Calculated properties

ZnCdSSe (No. 156) | PBEsol (remark: without LO-TO splitting) | highest Γ-point phonon frequency 319 cm^-1
TiZrPb2O6 (No. 99) | r²SCAN+rVV10 | formation energy per atom -2.68 eV atom⁻¹
ZrSiC2 (R3m), +1.5% biaxial strain in the (0001) plane | PBEsol+SOC | computed smallest direct gap 1.011 eV
GdLaO3 (No. 156), +2% biaxial strain in the (0001) plane | PBE | computed bandgap 3.10 eV
ScGa5N6 (No. 146) | MACE-MPA-0 (machine-learned potential) | bulk elastic modulus 149 GPa
KP2 (Fd-3m) | r2SCAN | ρ 2.777 g/cm^3 | average nearest-neighbor distance 2.934 Å | lattice parameter a 7.848 Å | average distance from the P site to its 6 nearest neighbors 2.775 Å
In5P4As (Imm2), -1.5% uniaxial strain along [010] | PBE+D4 | mean atomic volume 26.2 A^3/atom
CaMnO2 (R-3m), on the lattice of EuMnO2 | r²SCAN+rVV10 | magnetization M 1.25 μB per atom
BaCdS2 (R-3m), at 6 GPa | PBEsol | computed bandgap 1.93 eV
TaZn2 (Fd-3m) | r²SCAN+SOC | mean atomic volume 14.5 A^3/atom
MgCd2ZnO4 (Pm) | RPBE | hole effective mass mh* harmonically averaged over directions 0.500 m_0 | G_Hill 27.68 GPa | E_Hill 76.37 GPa | Poisson's ratio (Voigt–Reuss–Hill average) 0.379 | isotropic aggregate VP 5.177 km s⁻¹
Ni2Cu3MnO6 (No. 164) | r2SCAN | largest atomic spin magnetic moment 3.880 μ_B
In2Ge2O7 (No. 227), -1% biaxial strain in the (001) plane | LDA | mean atomic volume 10.1 A^3/atom; vs experimental value: unstrained In2Ge2O7 (C2/m): volume 12.73 Å³/atom (300 K, diffraction)
Co4NaKSe4 (No. 12), +1.5% biaxial strain in the (001) plane, other dimensions held | SevenNet-l3i5 (machine-learned potential) | strain-induced change in total energy 2.441 meV atom⁻¹ | mean in-plane normal stress in the tension-positive convention 1.307 GPa
ordered WS0.25Se1.75 (No. 156) | LDA | hole effective mass mh* harmonically averaged over directions 0.908 m_0
ZnCdMg2O4 (No. 25) | r2SCAN | hole effective mass mh* harmonically averaged over directions 1.285 m_0